DFT results

- Pb3SnI8 (P2/m): PET-MAD-S 1.6+D3(BJ) (machine-learned potential) lowest optical phonon at the zone centre (negative if imaginary) 20.21 cm⁻¹
- anti-ThCr2Si2-type La2BiO2, (100) slab, 6.1 Å film: RPBE+D3 (remark: doubtful) density of states within about 0.2 eV of the Fermi level 0.240 states/eV per atom
- YAlN2 (P3m1), (11-20) surface, 3.4 Å film: PBE0@PBE electron affinity 1.50 eV
- orthorhombic ZnSiN2 (Pna21), (100) surface, 7.9 Å film: DFT-PBE surface energy 1.80 J/m²
- HfZrSe4 (P2_1/m), (010) slab, 7.9 Å film: DFT-PBE ionization potential 5.21 eV
- alpha-aluminum fluoride, neutral F_i defect, 32-atom cell: PBEsol+D3(BJ) net spin moment of the cell 1 μB, largest spin moment on one atom 0.768 μB
- MnFe2 (P-3m1), (10-10) slab, 6.8 Å film: MEAM (force field) surface energy 2.06 J/m²
- HfTiSi4 (Amm2), (010) slab, 5.4 Å film: MACE-MPA-0 (machine-learned potential) surface energy 2.04 J/m²
- WMoS4 (P-6m2): PBE+D3(BJ) bulk modulus 64 GPa
- MoOSe (P2_13), neutral V_Se defect, 24-atom cell, from the pure elements: r2SCAN+rVV10 (remark: doubtful: it includes the strain energy of another functional's geometry) defect formation energy 1.67 eV
- Al3GaTe2SeS, two-dimensional structure: PBE+D3 (remark: doubtful: it includes the strain energy of another functional's geometry) energy of mixing from Ga4Te2SeS and Al4Te2SeS as such sheets -12.39 meV/atom
- Al2PSb (R3m): MACE-MPA-0 (machine-learned potential) volume 24.7 Å³ per atom
- BaHg2Si2Se7 (Pc), neutral Ba_i defect, 24-atom cell: DFT-PBEsol largest shift of a host atom 4.519 Å
- cobalt aluminide, (110) thin film, about 8 Å thick, with Pt for the outermost Al: DFT-PBEsol net moment 0.61 μB per atom
- Cd2Zn3Se2Te3 (R3m): MACE-MPA-0 (machine-learned potential) elastic constant C44 14.74 GPa
- InGaAlN3 (P3m1), Si_Al defect, 1 in 4: DFT-PBEsol substitution energy 1.55 eV
- MgH2O2, Li substituting for Mg in a sheet, 1 in 7: PET-OMat-S+D3(BJ) (machine-learned potential) substitution energy 4.17 eV
- Sb2STe2 (R3m), sheet, 1 layer: PBE+D3(BJ) mean distance to the nearest neighbour 2.897 Å, height between the outermost atoms 7.159 Å, lattice constant a 4.115 Å
- PbSiCTe (R3m), two-dimensional structure, 1 layer: RPBE (remark: doubtful) electron affinity 3.68 eV
- TaNb2P3 (P-6m2), neutral V_P defect (next to 3 Nb and 3 Ta), 24-atom cell: LAK density of states within about 0.4 eV of the Fermi level 0.312 states/eV per atom
- α-Ga2O3 (R-3c), (0001) surface, 9.0 Å film: r2SCAN+D3(BJ) (remark: doubtful: it includes the strain energy of another functional's geometry) surface energy 1.73 J/m²
- MgCd3S2Te2 (R3m), (11-20) slab, 4.3 Å film: DFT-PBEsol mean distance to the nearest neighbour 2.542 Å, distance between the film's outermost nuclei 3.094 Å, shortest distance between two atoms 2.389 Å
- Ba2AgAuBi2 (P-6m2), Pb_Au defect, 1 in 4: DFT-r2SCAN calculated gap between filled and empty levels 0.000 eV
- rutile tin dioxide (P4_2/mnm), (110) slab, 6.7 Å film: DFT-PBEsol mean distance to the nearest neighbour 2.015 Å, distance between the film's outermost nuclei 6.395 Å, shortest distance between two atoms 1.984 Å
- Nb2C (P-3m1), (11-20) surface, 4.7 Å film: DFT-PBE work function 3.45 eV
- Nb2AlC MAX phase: DFT-PBEsol density of states within about 0.2 eV of the Fermi level 0.398 states/eV per atom
- 1T-tantalum disulfide, two-dimensional structure, 3 layers: PBE+D3(BJ) work function 5.10 eV [measured: TaS2 (P-3m1): work function 5.2 eV]
- Nb2S5 (Pmmn), (010) slab, 7.5 Å film: DFT (LDA) calculated band gap 0.00 eV
- YHg (Pm-3m), neutral Hg vacancy, 32-atom cell, Y-rich: DFT-PBEsol defect formation energy 0.63 eV
- Hf2Ti2CN (Cmmm): DFT-PBE density of states within about 0.2 eV of the Fermi level 0.536 states/eV per atom
- AuAg6 (R-3), (11-20) slab, 7.6 Å film: DFT-PBE calculated band gap 0.00 eV
- MnP-type molybdenum monoarsenide, (001) slab, 9.6 Å film: PET-OMat-S (machine-learned potential) surface energy 1.71 J/m²